How well do first-principles methods describe CsSi (P-43n)?

Volume: measured: 38.53 Å³/atom (293 K, diffraction) | calculated: r²SCAN 39.43 Å³/atom; r2SCAN+rVV10 38.02 Å³/atom